## MgTl2Cl4 in No. 12
MS0 results
remark: doubtful: it includes the strain energy of another functional's geometry
heat of formation: -1.43 eV/atom

## Y6SiC2I6 in No. 12
r2SCAN+D3(BJ) results
heat of formation: -1.41 eV/atom

## Nb4VGa3 in I4/mcm
r2SCAN+SOC results
remark: doubtful: it includes the strain energy of another functional's geometry
heat of formation: -0.40 eV/atom

## SrCaPtAl in No. 160
PBEsol results
heat of formation: -0.63 eV/atom

## MgSc5Ir4 in No. 123
r2SCAN-L results
remark: doubtful: it includes the strain energy of another functional's geometry
heat of formation: -0.90 eV/atom

## Sc6PtSe2 in P-62m
MACE-MPA-0 (machine-learned potential) results
heat of formation: -0.98 eV/atom

## Zr4GaB in No. 124
HSE06 results
remark: doubtful: it includes the strain energy of another functional's geometry
heat of formation: -0.41 eV/atom

## BaSrMgH6 in P3m1
r2SCAN results
heat of formation: -0.55 eV/atom

## gallium(III) antimonide in No. 119
r2SCAN results
heat of formation: 0.07 eV/atom
experimental value: GaSb (F-43m): formation enthalpy = -41.9 kJ/mol

## ordered RbK0.5Na0.5CuAs in No. 6
LDA results
remark: doubtful: it includes the strain energy of another functional's geometry
heat of formation: -0.30 eV/atom

## Ca4PtAu in No. 123
PET-OMat-S (machine-learned potential) results
heat of formation: -0.67 eV/atom

## Ag3AlGa2S6 in No. 157
HSE06 results
heat of formation: -0.58 eV/atom

## ordered Cd0.25Zn0.75Se0.5Te0.5 in No. 38
r2SCAN+SOC results
heat of formation: -0.65 eV/atom

## Hf2ZrRhAu2Al3 in Amm2
LDA results
remark: doubtful: it includes the strain energy of another functional's geometry
heat of formation: -0.76 eV/atom

## PdIn2 in I4/mcm
HSE06 results
heat of formation: -0.53 eV/atom

## BaPt in No. 194
r2SCAN results
heat of formation: -0.90 eV/atom